Ag3HgO12Ru4 in C2/m by r2SCAN meta-GGA -> average volume per atom 13.1 Å³/atom
Ga2N2Ti3 in P6_3/mmc by r2SCAN meta-GGA -> average volume per atom 12.8 Å³/atom
Al2CaO12Ta2Zn3 in Pn-3 by r2SCAN meta-GGA -> average volume per atom 10.2 Å³/atom
ScTe3 in P3m1 by r2SCAN+D4 -> average volume per atom 31.3 Å³/atom
RbBi3O5 in P21/c by r2SCAN meta-GGA -> average volume per atom 19.6 Å³/atom
Ca10Bi4O3 in I4/mmm by r2SCAN+rVV10 -> average volume per atom 24.1 Å³/atom
Ti4WN5 in I4/m by r2SCAN meta-GGA -> average volume per atom 9.6 Å³/atom
tungsten trioxide in Imm2 by r2SCAN meta-GGA -> average volume per atom 13.6 Å³/atom; vs experimental value: WO3 (P21/c): volume = 13.24 Å³/atom (diffraction)
Ac2NiO4 in I4/mmm by r2SCAN+U -> average volume per atom 14.6 Å³/atom
bismuth titanate in R-3 by r2SCAN meta-GGA -> average volume per atom 12.1 Å³/atom; vs experimental value: Bi4Ti3O12 (Fmmm): volume = 12.97 Å³/atom (diffraction)
Rb8Hg4AlVSi2Te16 in P-42m by r2SCAN+rVV10 -> average volume per atom 34.5 Å³/atom
Pt7RuV4 in Cmm2 by DFT-LDA -> average volume per atom 13.8 Å³/atom
Be2PoTe in P3m1 by r2SCAN+rVV10 -> average volume per atom 23.7 Å³/atom
CaYAlHfO6 in P-1 by r2SCAN meta-GGA -> average volume per atom 11.4 Å³/atom
CuSbTe in P1 by r2SCAN meta-GGA -> average volume per atom 27.3 Å³/atom
calcium pyrovanadate in P-1 by r2SCAN meta-GGA -> average volume per atom 13.1 Å³/atom
Gd2O6S in C2/c by r2SCAN meta-GGA -> average volume per atom 12.2 Å³/atom
lithium hexafluorogallate in Ia-3 by r2SCAN+rVV10 -> average volume per atom 9.9 Å³/atom; vs experimental value: Li3GaF6 (C2/c): volume = 10.22 Å³/atom (293 K, diffraction)
U2Mo2C3 in C2/m by r2SCAN meta-GGA -> average volume per atom 14.4 Å³/atom
Au2Ca6Cs2PbSb3 in P4mm by r2SCAN+rVV10 -> average volume per atom 32.7 Å³/atom
In2Rh2Sn in P3m1 by DFT (PBEsol) -> average volume per atom 18.9 Å³/atom
LaZrAs in P4/nmm by r2SCAN meta-GGA -> average volume per atom 25.2 Å³/atom
Al8BO28V7 in P1 by HSE06 hybrid DFT -> average volume per atom 11.4 Å³/atom
Hf3O20Pb7 in P2/c by r2SCAN meta-GGA -> average volume per atom 13.2 Å³/atom
BiHfTa2 in P4/nmm by r2SCAN+rVV10 -> average volume per atom 22.1 Å³/atom
zinc tantalate in P4_2/mnm by HSE06 hybrid DFT -> average volume per atom 11.5 Å³/atom; vs experimental value: ZnTa2O6 (Pbcn): volume = 11.32 Å³/atom (diffraction)
Al3Cu4Mg8Se16Si in Cmm2 by r2SCANh -> average volume per atom 23.9 Å³/atom
silver fluoride in P6_3/mmc by r2SCAN meta-GGA -> average volume per atom 14.2 Å³/atom; vs experimental value: AgF (Fm-3m): volume = 14.89 Å³/atom (diffraction)
Y2Be2SiO7 in P21 by r2SCAN meta-GGA -> average volume per atom 10.7 Å³/atom; vs experimental value: Y2Be2SiO7 (P-421m): volume = 10.50 Å³/atom (diffraction)
CaO4Pt3 in Pm-3n by r2SCAN meta-GGA -> average volume per atom 12.2 Å³/atom
Ag8Mg16Ga7SnPS31 in Cm by r2SCANh -> average volume per atom 22.3 Å³/atom
Sc4TaN5 in Immm by r2SCAN meta-GGA -> average volume per atom 11.1 Å³/atom